Computed values

| Crystal | Space group | System | Method | Remark | Result | experimental value |
|---|---|---|---|---|---|---|
| YBO3 | Cmcm, no. 63 | - | r2SCAN | - | B_0 176 GPa | YBO3 (monoclinic pseudo-vaterite, C2/c): bulk modulus = 164 GPa (high-pressure powder XRD) |
| Ga2TeSe2 | I41md | - | r²SCAN+rVV10 | - | formation enthalpy -0.59 eV atom⁻¹ | - |
| ZrOTe | P4/nmm | - | HSE06 | - | calculated bandgap 1.29 eV | - |
| Li3Cu13 | Amm2, no. 38 | - | r2SCAN | the crystal is unstable | negative of the reaction energy (−ΔE_r) with solid S 4.48 eV per S atom | - |
| half-Heusler ScNiBi | F-43m | - | the relaxation of a second structure type (r²SCAN) | - | DFT energy gap difference (PbFCl-type minus starting phase) -0.26 eV; relative volume change on going to the PbFCl-type phase 0.00 % | - |
| CsYBeTe3 | Cmcm, no. 63 | - | r²SCAN+rVV10 | - | modulus of rigidity (G) 13 GPa; Young's modulus 34 GPa | - |
| MgCdSi2P4 | I-4 | (103) surface | r2SCAN | - | surface energy per unit area 0.99 J/m² | - |
| Sr3AlO4F | I4/mcm | (101) surface | r2SCAN | may be polar | surface energy per unit area 1.52 J/m² | - |